When rhombohedral Ge9Si5 (#160) is calculated with GFN1-xTB (tight binding), the G_VRH is 37.70 GPa, the aggregate Young's modulus Y (VRH) is 96.61 GPa, the elastic modulus C11 is 129.3 GPa, the elastic modulus C12 is 49.05 GPa and the elastic modulus C13 is 42.96 GPa.
We ran SevenNet-l3i5 (machine-learned potential) on cubic O4SiZr (#216) and found that its G_VRH is 19.10 GPa, its aggregate Young's modulus Y (VRH) is 53.96 GPa, its elastic modulus C11 is 119.7 GPa, its elastic modulus C12 is 94.41 GPa and its elastic modulus C44 is 25.21 GPa. Experimentally, O4SiZr (phase not stated) has a shear modulus of 109 GPa (isotropic average). Experimentally, O4SiZr (zircon, I41/amd) has a Young's modulus of 207 GPa (ceramic, sintered, 5-15% porosity).
When rhombohedral BaMgS2 (#166) is calculated with PET-OMAD-S+D3(BJ) (machine-learned potential), the G_VRH is 30.31 GPa, the aggregate Young's modulus Y (VRH) is 78.22 GPa, the elastic modulus C11 is 90.73 GPa, the elastic modulus C12 is 44.71 GPa, the elastic modulus C13 is 44.83 GPa and the elastic modulus C33 is 111.5 GPa.
We ran DFT-PBE on wurtzite AlSb and found that its G_VRH is 28.18 GPa, its aggregate Young's modulus Y (VRH) is 71.04 GPa, its elastic modulus C11 is 90.82 GPa, its elastic modulus C12 is 33.09 GPa and its elastic modulus C13 is 23.13 GPa. Experiment gives AlSb (F-43m) a shear modulus of 31.9 GPa and a Young's modulus of 83 GPa (polycrystal, 298 K).
We ran PET-OMAD-S (machine-learned potential) on trigonal CIn2S (#156) and found that its G_VRH is 32.29 GPa, its aggregate Young's modulus Y (VRH) is 83.86 GPa, its elastic modulus C11 is 132.0 GPa, its elastic modulus C12 is 55.57 GPa, its elastic modulus C13 is 30.07 GPa and its elastic modulus C33 is 130.8 GPa.
We ran vdW-DF2 on rock-salt GaN (Fm-3m) and found that its G_VRH is 108.0 GPa, its aggregate Young's modulus Y (VRH) is 257.7 GPa, its elastic modulus C11 is 215.4 GPa, its elastic modulus C12 is 102.1 GPa, its elastic modulus C44 is 166.1 GPa and its Hill-averaged Poisson ratio is 0.193. As measured, GaN (P63mc) has a shear modulus of 123 GPa (isotropic average of measured elastic constants), a Young's modulus of 308 GPa (single crystal) and a Poisson's ratio of 0.23 (biaxial strain, survey of literature data, x-ray lattice strain).
We ran MACE-MPA-0 (machine-learned potential) on tetragonal CaClCsI2 (#123) and found that its G_VRH is 8.99 GPa, its aggregate Young's modulus Y (VRH) is 23.00 GPa, its elastic modulus C11 is 33.81 GPa, its elastic modulus C12 is 6.61 GPa, its elastic modulus C13 is 8.02 GPa and its elastic modulus C33 is 45.31 GPa.
When hexagonal Sn (#194) is calculated with DFT-r2SCAN, the G_VRH is 25.45 GPa, the aggregate Young's modulus Y (VRH) is 63.93 GPa, the elastic modulus C11 is 80.07 GPa, the elastic modulus C12 is 28.50 GPa, the elastic modulus C13 is 21.24 GPa and the elastic modulus C33 is 90.85 GPa. Experimentally, Sn (β (tetragonal), I41/amd) has a shear modulus of 20.6 GPa. Experimentally, Sn (β, I41/amd) has a Young's modulus of 54 GPa.